compound	space group	method	volume [Å³/atom]	expt.
Na3Li(SO4)2·6H2O	No. 161	r2SCAN	9.5	-
A15-type V3Ge	-	r2SCANh	13.3	volume = 13.61 Å³/atom (diffraction)
TiBa2Ge2O8	No. 35	HSEsol	15.4	volume = 15.61 Å³/atom (diffraction)
calcite CaCO3	-	PBE+D3	12.4	volume = 12.26 Å³/atom (diffraction)
β-PbO2	-	r2SCAN	14.2	volume = 13.88 Å³/atom (diffraction)
LuPrSe3	No. 63	r2SCAN+rVV10	26.0	volume = 25.67 Å³/atom (193 K, diffraction)
diaspore (AlO2H)	No. 62	r2SCAN+rVV10	7.3	volume = 7.38 Å³/atom (diffraction)
brownmillerite-type Co2Sr2O5	No. 46	revPBE+D3	13.1	volume = 13.36 Å³/atom (diffraction)
marcasite-type RuAs2	-	BLYP	18.3	volume = 16.61 Å³/atom (diffraction)
Bi2I4O13	No. 19	BEEF-vdW	17.2	volume = 15.62 Å³/atom (163 K, diffraction)
YVO4	I41/amd	rev-vdW-DF2	13.4	volume = 13.28 Å³/atom (diffraction)
perite (BiPbO2Cl)	-	r2SCAN0	19.4	volume = 19.49 Å³/atom (diffraction)
Ga2Na2GeS6	No. 43	MS2	23.7	volume = 23.31 Å³/atom (293 K, diffraction)
L12 SnPd3	No. 221	PET-OMATPES (a learned potential that was trained on r2SCAN), at its own relaxed structure and not DFT's	16.1	volume = 15.61 Å³/atom (diffraction)
α-Zn3P2	-	PBE0	18.6	volume = 18.59 Å³/atom (diffraction)
ZnNa2Ge2S6	No. 9	SCAN	23.0	volume = 22.68 Å³/atom (293 K, diffraction)
SbSeI	No. 62	LAK	35.9	volume = 31.15 Å³/atom (diffraction)
cubic SnCsCl3	-	r2SCAN+rVV10	33.6	volume = 33.35 Å³/atom (diffraction)
Li2GeO3	No. 36	MS2	10.6	volume = 10.66 Å³/atom (diffraction)
BaPdI4O12	No. 1	optB88-vdW	16.4	volume = 16.60 Å³/atom (293 K, diffraction)
CsCl-type AlSc	-	PBEsol	18.7	-
W2BiSmO9	No. 62	revPBE	15.1	volume = 14.09 Å³/atom (293 K, diffraction)
C15 Al2Ca	-	rev-vdW-DF2	21.0	volume = 21.49 Å³/atom (diffraction)
FeB-type LaSi	No. 62	HSE06+D3	24.3	volume = 25.16 Å³/atom (diffraction)
rock-salt LiBr	Fm-3m	PBE0	20.6	volume = 20.81 Å³/atom (diffraction)
AuSe	No. 12	PBE+D3	22.4	volume = 23.02 Å³/atom (diffraction)
HfB2O5	P21/c	B3LYP	8.7	-
Be	No. 194	revPBE	8.1	volume = 8.11 Å³/atom (diffraction)
Ni3Sn-type CdMg3	-	HSEsol	21.3	-
Ag2RbSbS4	No. 154	AM05	26.5	volume = 26.49 Å³/atom (diffraction)
GaTi2	No. 194	vdW-DF-cx	15.7	volume = 16.15 Å³/atom (diffraction)
CuCsS6	No. 2	PBEsol	24.9	volume = 25.24 Å³/atom (diffraction)